CoCl2 (C2/m, No. 12) by r2SCAN0 (remark: not the ground state) -> net spin moment 0.00 μB/atom
Rb2Fe2P2O9 (P-1, No. 2) by PBE+U -> net spin moment 0.00 μB/atom
Ti2Ta2Si3Ge (Pmm2), +3.6% biaxial strain in the (001) plane by PBEsol -> calculated Eg 0.00 eV
Lu2HgS4 (Fd-3m, No. 227) by MACE-MPA-0 (machine-learned potential) -> compression modulus 60 GPa
MnP-type PtSi, under +2.4% shear between [100] and [001] by PBEsol -> average distance from each atom to its closest neighbor 2.419 Å, minimum first-shell distance around Pt 2.400 Å, longest Pt bond length in the first coordination shell 2.911 Å
S (P3121) by LDA -> V/N 20.9 Å³/atom [observed: S (Fddd): volume = 26.15 Å³/atom (293 K, diffraction)]
Ti3V2Ge3 (P63/mcm, No. 193), uniaxial strain ∥ [0001]: +1.6%, transverse dimensions constant by SCAN -> DOS within ~0.4 eV of EF 0.684 states/eV per atom
CrMoN2 (P-3m1) by PBE (remark: doubtful) -> a 2.797 Å, c 5.399 Å, mass density 7.990 g/cm3, average distance from each atom to its closest neighbor 2.075 Å, minimum first-shell distance around N 2.043 Å, longest N bond length in the first coordination shell 2.168 Å